DFT results

PbRbP [P63mc] by hybrid DFT (HSE06) => calculated E_g^dir 0.957 eV, directionally averaged hole effective mass (harmonic mean) 0.452 mₑ
NiPtCoSi3 [Pmm2], ε_[100] = -1.2%, uniaxial by DFT (LDA) => near-Fermi-level density of states (DOS, window half-width ≈ 0.2 eV) 0.549 states/eV per atom
germanium carbide [P3m1], under 4 GPa by DFT-PBEsol => calculated E_g^dir 3.343 eV
InSiS3 [P-31m] by rev-vdW-DF2 => electron effective mass m* 0.19 mₑ
Cu3PdMg4 [P4/mmm] by hybrid DFT (HSE06) (remark: without LO-TO splitting) => highest phonon wavenumber at q = 0 (without LO–TO splitting) 278 cm^-1
InRbAsH [P63mc] by DFT-PBEsol (remark: without LO-TO splitting) => highest phonon wavenumber at q = 0 (without LO–TO splitting) 1488 cm^-1
CuTi4Al5 [P4/mmm] by r2SCAN+D3(BJ)-ATM => cell volume per atom 15.2 Å3/atom
BiInF6 [P-3] by hybrid DFT (HSE06) (remark: doubtful: it relaxed to a cell whose proportions differ from the given one's by over 8%) => cell volume per atom 19.2 Å3/atom
AuCu2Fe [R-3m] by DFT (LDA) => near-Fermi-level density of states (DOS, window half-width ≈ 0.2 eV) 0.625 states/eV per atom, mean carrier speed at the Fermi energy 4.505 10⁵ m/s, spin polarisation of the electronic states near the Fermi level -46.36 %, maximum local spin moment 2.493 μB
Bi2WO6 [C2/m], -2% biaxial strain in the (100) plane by DFT (r2SCAN) => lattice constant a 16.55 Å, unit cell dimension b 3.742 Å, length of lattice vector c 8.089 Å, ρ 9.438 g/cm3, ⟨d_NN⟩ 2.044 Å, d_min(Bi–first shell) 2.284 Å; vs measured: unstrained Bi2WO6 (Pca21): density 9.5 g/cm³
AlMg2Si2 [Immm] by DFT (r2SCAN) => longest Al bond length in the first coordination shell 2.551 Å
Ta2W3Sn [Cmmm] by SG4 => near-Fermi-level density of states (DOS, window half-width ≈ 0.2 eV) 0.584 states/eV per atom
Mo3Cr4 [C2/m] by MS2 => cell volume per atom 13.2 Å3/atom
C10H24P2O4 [C2/m] by DFT (LDA) => calculated E_g^dir 3.227 eV
AgFeRh4Al2 [P4/mmm] by DFT (r2SCAN) => ΔH_f -0.55 eV atom⁻¹
Al2PAs [Pmn21], ε_[010] = -2.4%, uniaxial by DFT-PBEsol => directionally averaged hole effective mass (harmonic mean) 0.374 mₑ, elastic strain energy 4.472 meV per atom, uniaxial stress σ (positive in tension) -2.702 GPa
TaLu2LaO7 [Cmcm], under biaxial strain of +1.5% in the (001) plane by r2SCAN0 => calculated E_g^dir 6.365 eV, median energy of optical transitions 11.63 eV
CdAg2GeTe4 [I-42m], ε_[100] = -3%, uniaxial by DFT (r2SCAN) => elastic strain energy 2.224 meV per atom, uniaxial stress σ (positive in tension) -0.693 GPa
LN-type zinc tin trioxide, ε_[1-100] = +1.2%, uniaxial by SCAN+rVV10 => calculated E_g^dir 1.864 eV; vs measured: unstrained ZnSnO3 (R3c): band gap 3.4 eV
In2Pd [Fm-3m] by hybrid DFT (HSE06) => calculated energy band gap 0.00 eV
NiPt7 [Fm-3m], ε_[111] = -3%, uniaxial by DFT (r2SCAN) (remark: doubtful) => cell volume per atom 14.8 Å3/atom
PbMgSe2 [Pmc21] by PET-OMAD-S (machine-learned potential) => cell volume per atom 30.0 Å3/atom
AlInY3N5 [R3m] by DFT (LDA) => ΔH_f -1.51 eV atom⁻¹
CrLi2NaF6 [R-3] by WC => magnetic moment 0.30 μB per atom
Hf3Si3N8 [R3], under biaxial strain of +3% in the (0001) plane by AM05 (remark: doubtful) => electron effective mass m* 0.87 mₑ
Zn5Cd2S4Se3 [R3m] by optPBE-vdW (remark: doubtful: it includes the strain energy of another functional's geometry) => ΔH_f -0.76 eV atom⁻¹
MoLu6O12 [R-3], using the Sc6MoO12 cell parameters by DFT (r2SCAN) => B_0 266 GPa
NiPdGe2 [P21/m], ε_[001] = -2.4%, uniaxial by DFT-PBEsol => calculated energy band gap 0.00 eV
plutonium(III) iodide, nanosheet by DFT (r2SCAN) => electron affinity χ 5.35 eV
FeMn4 [I4/m] by MACE-MPA-0 (machine-learned potential) (remark: doubtful: it relaxed to a cell whose proportions differ from the given one's by over 8%) => ΔH_f 0.02 eV atom⁻¹
C9H8BrNO [P-1], at 8 GPa by rVV10 => cell volume per atom 7.9 Å3/atom; vs measured: C9H8BrNO (P-1) at ambient pressure: volume 10.67 Å³/atom (298 K, diffraction)
V3B4 [Immm], ε_[001] = -1.5%, uniaxial by MACE-MPA-0 (machine-learned potential) => elastic strain energy 3.671 meV per atom, uniaxial stress σ (positive in tension) -9.056 GPa